Simulation summary

cubic LaAlO3 (space group Pm-3m) (+2% biaxial strain in the (001) plane) was studied in GGA-PBE (remark: doubtful), where its calculated band gap Eg equals 0.00 eV. Measurements on unstrained LaAlO3 (perovskite, R-3c) find a band gap of 5.6 eV.

InAlO3 (space group R3c, No. 161) (+1.5% isotropic strain within the (0001) plane) was studied in LAK, where its calculated band gap Eg equals 2.98 eV.

TiHfCO (space group R3m, No. 160) (same cell size and shape as TiHfCN) was studied in TPSS, where its calculated band gap Eg equals 0.00 eV.

Within GW (G₀W₀@PBE), Tl2TeCl6 (space group Fm-3m) (-1% uniaxial strain along [001]) is found to have a calculated band gap Eg of 3.26 eV.

Within MS2, InAlPAs (space group Pmm2) is found to have a calculated band gap Eg of 1.38 eV.

ScZnInO4 (space group R3m, No. 160) (+3% isotropic strain within the (0001) plane) was studied in r²SCANh, where its calculated band gap Eg equals 3.03 eV.

CdZnO2 (space group P3m1, No. 156) was studied in r²SCAN, where its calculated band gap Eg equals 0.40 eV.

Within HSEsol, NaAlSi2O6 jadeite is found to have a calculated band gap Eg of 7.11 eV.

Within HSE06+D3(BJ), HgSiNP (space group P3m1) (+0.75% uniaxial strain along [11-20]) is found to have a calculated band gap Eg of 0.89 eV.

Ni2AuIn3 (space group Cccm, No. 66) (P = 7.5 GPa) was studied in GGA-PBE, where its calculated band gap Eg equals 0.00 eV.

Within GGA-PBE, BeZnSe2 (space group P3m1, No. 156) (+3% shear, axes [0001] and [11-20]) is found to have a calculated band gap Eg of 2.10 eV.

Within vdW-DF-C09, manganese titanate-II is found to have a calculated band gap Eg of 0.84 eV.

Zn2Al2O5 (space group P63/mmc, No. 194) was studied in HSE, where its calculated band gap Eg equals 3.88 eV.

Within PBE0, Ge3Si3N8 (space group Pm, No. 6) (P = 2 GPa) is found to have a calculated band gap Eg of 5.67 eV.

Within HSE, TaWCN (space group Pmm2, No. 25) is found to have a calculated band gap Eg of 0.00 eV.

IrPt3Ni4Si8 (space group Pm, No. 6) was studied in SCAN, where its calculated band gap Eg equals 0.00 eV.

SnGeO4 (space group P21/c, No. 14) (+1% isotropic strain within the (001) plane) was studied in GLLB-SC, where its calculated band gap Eg equals 2.87 eV.

Within r²SCAN, a two-dimensional (2D) nanosheet of WSeTe (same cell size and shape as ZrSeTe) is found to have a calculated band gap Eg of 0.00 eV.

TaVO5 (space group Pm, No. 6) (same cell size and shape as TaNbO5) was studied in GW (G₀W₀@PBE), where its calculated band gap Eg equals 1.54 eV.

Within PBE0, BaSrMn2O6 (space group P-6m2) (remark: not the ground state) is found to have a calculated band gap Eg of 3.47 eV.

rock-salt gallium nitride (space group Fm-3m, No. 225) (-4.5% isotropic strain within the (001) plane) was studied in TASK, where its calculated band gap Eg equals 1.40 eV. When unstrained GaN (wurtzite, P63mc) is measured, the band gap is 3.42 eV (300 K).

Within HSE06@PBE, wurtzite beryllium oxide (space group P63mc, No. 186) is found to have a calculated band gap Eg of 9.29 eV. Measurements on it find a band gap of 10.6 eV.

BaPbZr2O6 (space group Amm2, No. 38) was studied in HSE06@PBE, where its calculated band gap Eg equals 5.16 eV.

CeO2 (space group I41/amd) was studied in GGA-PBEsol, where its calculated band gap Eg equals 1.84 eV. Experiment gives CeO2 (Fm-3m) a band gap of 3.15 eV.

rhombohedral antimony triiodide was studied in HSE06@PBE, where its calculated band gap Eg equals 2.56 eV. In experiments on it, the band gap is 2.1 eV (single crystal, 295 K, optical absorption).

Sn2AsI (space group R-3m, No. 166) was studied in vdW-DF-cx, where its calculated band gap Eg equals 0.00 eV.

Within RPBE, Cd3MgSe3Te (space group P3m1, No. 156) (under uniaxial strain of +1.5% in the [11-20] direction, other dimensions fixed) is found to have a calculated band gap Eg of 0.83 eV.

Within GGA-PBEsol, ScGaAs2O8 (space group P-4, No. 81) is found to have a calculated band gap Eg of 3.94 eV.

Within HSE06+D3(BJ), Cu2InAlTe4 (space group I-4, No. 82) is found to have a calculated band gap Eg of 1.47 eV.

Within HSE06@PBE, RbAuSe (space group Cmcm, No. 63) ((001) biaxial strain, ε∥ = +4.5%, ε⊥ = 0) is found to have a calculated band gap Eg of 2.57 eV.

Ga5AlN5Sb (space group P3m1, No. 156) was studied in vdW-DF, where its calculated band gap Eg equals 0.00 eV.

SnSiO4 (space group F-43m) was studied in GW (G₀W₀@LDA), where its calculated band gap Eg equals 6.26 eV.